Calculated properties

According to rev-vdW-DF2, monoclinic Ge4Se3Te (space group Pm) has a CBM effective mass of 0.24 mₑ. At the r2SCAN0 level, YTaO4 (space group P-4m2) (at 6 GPa) shows a computed E_g of 4.9 eV. As measured, YTaO4 (phase not stated) at ambient pressure has an optical gap of 5.0 eV (luminescence excitation spectrum). At the r2SCAN+rVV10 level, trigonal Hf4S2Se3Te3 (space group P3m1) shows a mean atomic volume of 27 Å³/atom. At the PET-MAD-S 1.6 (machine-learned potential) level, trigonal Al2PAs (space group P3m1) (-2% uniaxial strain parallel to [0001]) shows an energy relative to the unstrained structure of 4.025 meV per atom and an applied uniaxial stress (σ > 0 for tension) of -3.015 GPa. At the PBE level, tetragonal WGeSi (space group I4mm) (applied [100]–[001] shear of +3.38%) shows a computed E_g of 0.0 eV. According to PW91, a 2D slab of NbWS4 has a near-Fermi-level density of states (DOS, window half-width ≈ 0.2 eV) of 0.447 states/eV per atom. At the PBEsol+D3 level, orthorhombic Al2TeO6 (space group Cmmm) (remark: doubtful: it includes the strain energy of another functional's geometry) shows an E − E(P42/mnm ordering) of 80.46 meV per atom. At the PBEsol level, orthorhombic MgKHBr2 (space group Pmmm) shows a transverse sound velocity v_t of the polycrystalline aggregate of 2.311 km/s and a θ_D from elastic constants of 269.6 K. At the PET-OMat-S (machine-learned potential) level, tetragonal Pd3Pt2Co3 (space group P4mm) shows a Hill-averaged shear modulus G_H of 75.71 GPa, a Hill-averaged Young's modulus of 198.0 GPa, an elastic stiffness constant C11 of 235.0 GPa, an elastic stiffness constant C12 of 145.7 GPa, an elastic stiffness constant C13 of 135.0 GPa and an elastic stiffness constant C33 of 241.3 GPa. According to r2SCAN, orthorhombic NiLaC2 (space group Amm2) has a near-Fermi-level density of states (DOS, window half-width ≈ 0.2 eV) of 0.474 states/eV per atom and a mean Fermi velocity ⟨v_F⟩ of 3.070 10⁵ m/s. At the PBEsol level, tetragonal MoW3O12 (space group I4mm) (uniaxial [001] strain of +1.6%, laterally clamped) (remark: doubtful) shows a CBM effective mass of 0.23 mₑ. According to PBEsol, trigonal Mo2AlKO8 (space group P-3m1) (at 4.5 gigapascals) has a static ε_r of 7. According to PBEsol, hexagonal Y3AgS3TeSe (space group P-6) has an E_f of -1.2 eV atom⁻¹. At the PET-OMAD-S (machine-learned potential) level, a 2D slab of P2Se3 (+1% in-plane uniaxial strain perpendicular to the shortest lattice vector) shows an energy relative to the unstrained structure of 0.472 meV per atom and a uniaxial stress as force per unit width (positive for tension) of 0.329 N/m. According to PBE+U, ZrV6Pb2O18 (space group P1) has a net spin moment of 0.0 μB/atom. At the PET-OMAD-S (machine-learned potential) level, tetragonal CuW (space group P4/mmm) (under biaxial strain of -3% in the (001) plane, other dimensions fixed) shows an energy relative to the unstrained structure of 44.33 meV per atom and an average in-plane stress (σ_xx + σ_yy)/2 (tensile > 0) of -18.73 GPa. According to SevenNet-0 (machine-learned potential), rhombohedral MoTaN2 (space group R-3m) (remark: doubtful: it relaxed to a cell whose proportions differ from the given one's by over 8%) has a mean atomic volume of 10 Å³/atom. According to PBEsol, Cd2STe (space group P3m1) has a wavenumber of the lowest-lying optical phonon at the Brillouin zone centre (negative if imaginary) of 29.10 1/cm. According to MACE-MPA-0 (machine-learned potential), rocksalt NbC (space group Fm-3m) has an E_f of -0.6 eV atom⁻¹. In the lab, NbC (Fm-3m) shows a formation enthalpy of -33.2 kcal/mol, or -0.72 eV/atom (298 K). At the HSE06 level, trigonal HgY2Se4 (space group P3m1) (at 1.5 gigapascals) shows a computed minimum vertical band gap of 0.793 eV. According to PBEsol, monoclinic ScLiN2F2 (space group P21/c) has an E_f of -1.9 eV atom⁻¹. At the PBEsol level, FeVO4 (space group Immm) shows a near-Fermi-level density of states (DOS, window half-width ≈ 0.4 eV) of 0.711 states/eV per atom and a maximum spin magnetic moment on a single atom of 1.627 Bohr magnetons. Experimentally, FeVO4 (P-1) has an ordered moment of 4.51 μB (for Fe, the largest of three sites, along the ellipse's major axis, at 2 K, by neutron diffraction). According to PET-MAD-S 1.6 (machine-learned potential), trigonal HgCd2S2Se (space group P3m1) (ε_biax = +1.6% in the (0001) plane) has a mean atomic volume of 27 Å³/atom. According to PBE, orthorhombic In2PAs (space group Pmm2) has a mean atomic volume of 28 Å³/atom.